Crystal, Symmetry, Case, Functional, Remark, Atomic volume [A^3/atom], experiment
Pb2SeTe, Pmc21, -, GFN1-xTB (tight binding), -, 29, -
Sr2Cu3O4I2, I4/mmm, -, PBEsol, -, 20, -
PbCaO2, Pmma, -, revPBE, -, 17, -
GaAlPSb, P3m1, -, MACE-MPA-0 (machine-learned potential), -, 25, -
perovskite RbMnF3, Pm-3m, +2.4% biaxial strain in the (001) plane, PBE, -, 16, -
TiNi2Al, Fm-3m, -, PBEsol, -, 12, -
niobium(IV) oxide (NbO2), I41/a, -, PBEsol, -, 12, -
hafnium zirconate (HfZrO4), P-4m2, external pressure of 4 GPa, PBEsol, -, 11, -
MgZn3O4, P3m1, +0.5% biaxial strain in the (0001) plane, PET-OMat-S (machine-learned potential), -, 12, -
TaVTe8, P422, +2.4% biaxial strain in the (110) plane, SevenNet-l3i5 (machine-learned potential), -, 32, -
NaGa4, I4/mmm, under biaxial strain of -2.4% in the (001) plane, PBEsol, -, 19, unstrained NaGa4 (I4/mmm): volume 19.96 Å³/atom (diffraction)
monoclinic CuMnO2, -, -, PBEsol, not the ground state, 11, volume 11.38 Å³/atom (diffraction)
NbZr3O8, I4/mmm, at 3 GPa, PBE, -, 11, -
cubic aluminium nitride, F-43m, -, PBEsol, -, 10, AlN (P63mc): volume 10.43 Å³/atom (diffraction)
Mo4S3Se2Te3, P3m1, -, PBE+D3(BJ), -, 20, -
GaAlP2, P3m1, under biaxial strain of -1.2% in the (11-20) plane, PBE, -, 21, -
EuInGa2, I41/amd, -, PBE+U, -, 25, -
wurtzite AlP, P63mc, -, PBEsol, -, 21, -
HfCoPdSi2, Cmme, -, PET-OMat-S (machine-learned potential), -, 15, -
GaBSb2, P-4m2, -, PET-OMAD-S (machine-learned potential), -, 23, -
SnBiSbSe4, R3m, -, rev-vdW-DF2, -, 28, -
Na2Zn2O3, P43212, -, PET-OMat-S+D3(BJ) (machine-learned potential), -, 13, Na2Zn2O3 (P21/c): volume 12.91 Å³/atom (diffraction)
YAl2Si2, P-3m1, -, PBE, -, 20, volume 20.06 Å³/atom (diffraction)
CsRbSnBrI5, Imm2, -, PBEsol, -, 41, -
Pb2SSe, P2/m, -, PBEsol, -, 27, -
Ga4TeSeS2, P3m1, -, PET-MAD-S 1.6+D3(BJ) (machine-learned potential), -, 24, -
CdAs, Pbca, -, PBE, -, 25, -
CoPt, Pm-3m, -, MEAM (force field), -, 13, CoPt (P4/mmm): volume 13.34 Å³/atom (diffraction)
GeSbSe, Pnna, under biaxial strain of +0.75% in the (001) plane, PET-OMAD-S+D3(BJ) (machine-learned potential), -, 27, -
VOSe, Cmmm, -, PBEsol, -, 14, -
TiVO4, Cmmm, under biaxial strain of +1% in the (001) plane, PBE, -, 11, -
Co2GeWO7, Cm, -, PET-OMat-S (machine-learned potential), -, 13, -